Calculated properties

compound; symmetry; case; theory; remark; result; experiment
trigonal MgZnO2; P3m1; (11-20) surface, 9.8 Å thick film; HSE06; -; calculated smallest direct gap 3.769 eV; MgZnO2 (alloy, P63mc): band gap = 4.5 eV (film)
orthorhombic MgHf2O5; Cmcm; -; PBEsol; -; elastic Debye temperature 426.5 K; -
SmSI-type hafnium nitride chloride; -; nanosheet, 2L; PBE+D3(BJ); -; electron affinity 4.3 eV; -
tetragonal Ti2NbN3; I4/mmm; (001) surface, 19.4 Å thick film; PBE; -; surface energy 1.3 J/m²; -
zirconium silicate; -; (001)-oriented film, roughly 13 Å in thickness, outermost O sites occupied by S; r2SCAN+D3(BJ)-ATM; -; electron affinity 4.5 eV; -
trigonal CdBe3S3Se; P3m1; point defect Sb_S (site 1 of 3), 1 of 12 replaced; r2SCAN; -; "calculated widest gap near the Fermi level 0.720 eV; calculated gap between filled and empty levels 0.000 eV"; -
moncheite (platinum ditelluride); -; -; PBE; -; volume 26 Å³ per atom; volume = 24.43 Å³/atom (diffraction)
NiAl3; Cmmm; neutral Ni vacancy, 48-atom cell; r2SCAN; -; density of states within about 0.4 eV of the Fermi level 0.385 states/eV per atom; -
Ga2O3; -; (100) film, about 12 Å thick; PBEsol; -; ionization potential 7.1 eV; -
MgZnSiGeO6; R3; -; PBEsol+D3(BJ); doubtful: it includes the strain energy of another functional's geometry; energy of mixing from MgZnSi2O6 and MgZnGe2O6 in the R3 structure 6.835 meV/atom; -
tetragonal Sn3Si; P-4m2; -; LDA; -; "density of states within about 0.4 eV of the Fermi level 0.050 states/eV per atom; highest zone-centre vibration of the computed cell 332.4 cm⁻¹"; -
monoclinic WMoSi4; P21/m; -; LDA; doubtful: it includes the strain energy of another functional's geometry; energy of formation -0.5 eV per atom; -
orthorhombic Sn2S3Se; Pmc21; nanosheet, 2L; PBEsol+D3(BJ); doubtful; ionization potential 6.0 eV; -
MgZn2-type KAu2; -; -; r2SCAN; -; density of states within about 0.4 eV of the Fermi level 0.241 states/eV per atom; -
CdSnP2; R3m; -; PBE; -; "lattice constant a 4.228 Å; lattice constant c 20.55 Å"; -
stishovite (SiO2); P42/mnm; (001) surface, 4.0 Å film; PBE; doubtful: it includes the strain energy of another functional's geometry; surface energy 2.8 J/m²; SiO2 (phase not stated): mean surface energy = 0.287 J/m² (surface free energy in vacuo)
rhombohedral Cu2TiCr3S8; R-3m; -; PBEsol; -; volume 16 Å³ per atom; -
rhombohedral NiCoSi4; R-3m; point defect Cu_Ni, 1 of 4 replaced; LDA; -; density of states within about 0.4 eV of the Fermi level 0.222 states/eV per atom; -
MnP-type platinum silicide; -; (001) surface, 8.9 Å thick film; PBEsol; -; "mean distance to the nearest neighbour 2.400 Å; distance between the film's outermost nuclei 7.881 Å; shortest distance between two atoms 2.369 Å"; -
r-boron nitride; R3m; -; MS2; -; calculated band gap 4.5 eV; optical gap = 5.95 eV (3-layer polytype, 8 K, micro-photoluminescence)
orthorhombic TiGeO4; Cmmm; (010) surface, 6.5 Å thick film; PBE; -; ionization potential 7.8 eV; -
rhombohedral Zn5Se4Te; R3m; -; LDA; -; volume 23 Å³ per atom; -
1T-TaS2; P-3m1; -; r2SCAN+D3(BJ); -; density of states within about 0.4 eV of the Fermi level 0.443 states/eV per atom; -
orthorhombic aluminum monoxycarbide; Ima2; point defect Cl_O (site 2 of 2), 1 of 8 replaced; PBE; -; "lattice constant a 6.493 Å; lattice constant b 6.459 Å; lattice constant c 9.275 Å; mean distance from the doped site to its 4 nearest neighbours 2.405 Å; change in volume per atom 4.751 %"; -